{"compound": "Al6AsP5", "space_group": "P-4m2, No. 115", "method": "GFN1-xTB (tight binding)", "remark": "without LO-TO splitting", "top optical phonon [cm-1]": 426}
{"compound": "chalcopyrite CuInSe2", "space_group": "I-42d", "system": "at 0.5 GPa", "method": "GGA-PBE", "change in volume [%]": -0.911}
{"compound": "ordered Zn0.5Cd0.5S", "space_group": "P4/mmm, No. 123", "method": "GGA-PBE", "remark": "without LO-TO splitting", "top optical phonon [cm-1]": 274}
{"compound": "copper(II) oxide (CuO)", "space_group": "P4_2/mmc, No. 131", "system": "+1.5% isotropic strain within the (100) plane", "method": "GGA-PBE", "density of states within about 0.2 eV of the Fermi level [states/eV per atom]": 0.547, "mean Fermi velocity [10⁵ m/s]": 3.029}
{"compound": "AlGaInN3", "space_group": "Cc, No. 9", "system": "-1.2% isotropic strain within the (100) plane", "method": "PET-OMAD-S (machine-learned potential)", "volume [Å³/atom]": 12.1}
{"compound": "Zn8S7Se", "space_group": "P3m1", "method": "mBJ", "theoretical smallest direct gap [eV]": 3.144}
{"compound": "ordered Al0.5InGa0.5O3", "space_group": "R3, No. 146", "method": "GGA-PBE", "bulk modulus [GPa]": 178}
{"compound": "Ba2LaPaO6", "space_group": "Fm-3m", "method": "MACE-MPA-0 (machine-learned potential)", "energy of formation [eV/atom]": -3.41}
{"compound": "AgHgNaO2", "space_group": "I4mm, No. 107", "method": "GGA-PBEsol", "energy of formation [eV/atom]": -0.59}
{"compound": "GeSi3VW", "space_group": "Cm, No. 8", "method": "PET-MAD-S 1.6 (machine-learned potential)", "remark": "without LO-TO splitting", "top optical phonon [cm-1]": 415}
{"compound": "AlLaTe3", "space_group": "P3m1, No. 156", "method": "PBE+D3(BJ)", "lowest optical phonon at the zone centre (negative if imaginary) [cm⁻¹]": 29.38}
{"compound": "ordered In0.5Al0.5Te", "space_group": "R-3m, No. 166", "method": "SevenNet-l3i5 (machine-learned potential)", "volume [Å³/atom]": 29.3}
{"compound": "NbSSe7W3", "space_group": "P3m1, No. 156", "system": "+2% axial strain in the [1-100] direction", "method": "LDA", "remark": "doubtful", "density of states within about 0.4 eV of the Fermi level [states/eV per atom]": 0.214}
{"compound": "GeO6Si2", "space_group": "C2, No. 5", "method": "GGA-PBEsol", "lattice constant a [Å]": 8.666, "lattice constant b [Å]": 4.931, "lattice constant c [Å]": 5.511, "density [g/cm³]": 3.170, "mean distance to the nearest neighbour [Å]": 1.639, "β of the conventional cell [°]": 90.65}
{"compound": "zirconium(IV) sulfide (ZrS2)", "space_group": "Fm-3m, No. 225", "method": "rSCAN", "remark": "doubtful: it includes the strain energy of another functional's geometry", "energy relative to the P42/nmc structure [meV/atom]": 64.79}
{"compound": "AsCl4N2P", "space_group": "Cm, No. 8", "system": "under uniaxial strain of +4.5% in the [010] direction, other dimensions fixed", "method": "PBE+D3(BJ)", "mean electron mass [m_e]": 3.42}
{"compound": "As3BiMg6", "space_group": "R-3m, No. 166", "system": "+0.75% isotropic strain within the (0001) plane", "method": "PET-OMat-S (machine-learned potential)", "volume [Å³/atom]": 25.7}
{"compound": "Al3Ga2InN6", "space_group": "Cm, No. 8", "system": "under uniaxial strain of +1% in the [001] direction, other dimensions fixed", "method": "GGA-PBEsol", "mean electron mass [m_e]": 0.22}
{"compound": "AsBiGaIn", "space_group": "Pmm2, No. 25", "method": "r2SCAN+rVV10", "remark": "doubtful: it includes the strain energy of another functional's geometry", "energy of formation [eV/atom]": -0.11}
{"compound": "Ni2InAl", "space_group": "P4/mmm", "method": "LDA (VWN)", "density of states within about 0.2 eV of the Fermi level [states/eV per atom]": 0.445, "mean Fermi velocity [10⁵ m/s]": 7.011}
{"compound": "Hf2O9SnSr3", "space_group": "P4/mmm, No. 123", "system": "strained +5.4% in shear between [110] and [001]", "method": "r²SCAN", "mean electron mass [m_e]": 0.43}
{"compound": "Co3Cu5Ru2", "space_group": "P-6m2, No. 187", "system": "+2% isotropic strain within the (10-10) plane", "method": "WC", "density of states within about 0.2 eV of the Fermi level [states/eV per atom]": 0.833, "spin polarisation near the Fermi level [%]": -15.26, "largest spin moment on one atom [μB]": 1.424}
{"compound": "CuPt-ordered GaP0.5As0.5", "system": "+2.25% isotropic strain within the (0001) plane", "method": "RPBE", "energy relative to the unstrained cell [meV/atom]": 10.37, "mean in-plane stress, positive in tension [GPa]": 3.094}
{"compound": "stannite copper manganese tin sulfide", "space_group": "I-42m, No. 121", "method": "GGA-PBE", "density of states within about 0.2 eV of the Fermi level [states/eV per atom]": 0.116, "spin polarisation near the Fermi level [%]": 18.27, "largest spin moment on one atom [μB]": 4.114, "expt.": "ordered moment = 4.28 μB (single crystal, for Mn, 2 K, single-crystal neutron diffraction)"}
{"compound": "CaO6PbTi2", "space_group": "P4mm, No. 99", "system": "+1.5% axial strain in the [110] direction", "method": "MACE-MPA-0 (machine-learned potential)", "energy relative to the unstrained cell [meV/atom]": 1.104, "uniaxial stress, positive in tension [GPa]": 1.775}
{"compound": "maricite-type sodium manganese(II) phosphate", "system": "-0.5% isotropic strain within the (100) plane", "method": "r²SCAN", "remark": "not the ground state", "lattice constant a [Å]": 10.55, "lattice constant b [Å]": 6.299, "lattice constant c [Å]": 4.953, "density [g/cm³]": 3.488, "mean distance to the nearest neighbour [Å]": 1.735, "shortest distance from P to its first shell of neighbours [Å]": 1.529, "expt.": "NaMnPO4 (Pnma): a = 10.528, b = 6.321, c = 4.985 Å (on the paper's own axes); unstrained NaMnPO4 (natrophilite, Pnma): density = 3.47 g/cm³ (single crystal, calculated from measured cell, X-ray cell)"}
{"compound": "ordered BeSe0.25Te0.75", "space_group": "P-4m2, No. 115", "method": "GGA-PBEsol", "lowest optical phonon at the zone centre (negative if imaginary) [cm⁻¹]": 75.86, "mean electronic relative permittivity": 7.261, "long-wavelength refractive index (mean over directions)": 2.695}
{"compound": "ordered Hf0.5Zr0.5S2", "system": "sheet, +1.6% uniaxial strain along the shortest lattice vector", "method": "GGA-PBEsol", "hole mass (harmonic mean over directions) [m_e]": 0.241, "energy relative to the unstrained cell [meV/atom]": 2.216, "uniaxial stress, positive in tension [N/m]": 1.213}
{"compound": "Al2LaO6Sc", "space_group": "I-42m, No. 121", "method": "GGA-PBE", "hole mass (harmonic mean over directions) [m_e]": 1.076}
{"compound": "Cd6S3SeTe2", "space_group": "P3m1, No. 156", "method": "GGA-PBEsol", "energy of formation [eV/atom]": -0.49}
{"compound": "AlMo6Pt", "space_group": "Pm-3, No. 200", "system": "-1% axial strain in the [001] direction", "method": "GGA-PBEsol", "energy relative to the unstrained cell [meV/atom]": 2.301, "uniaxial stress, positive in tension [GPa]": -4.693}
{"compound": "Ba2O6SnTi", "space_group": "Amm2, No. 38", "system": "+0.8% axial strain in the [001] direction", "method": "GGA-PBEsol", "longest distance from O to its first shell of neighbours [Å]": 2.083, "mean transverse strain [%]": -0.142}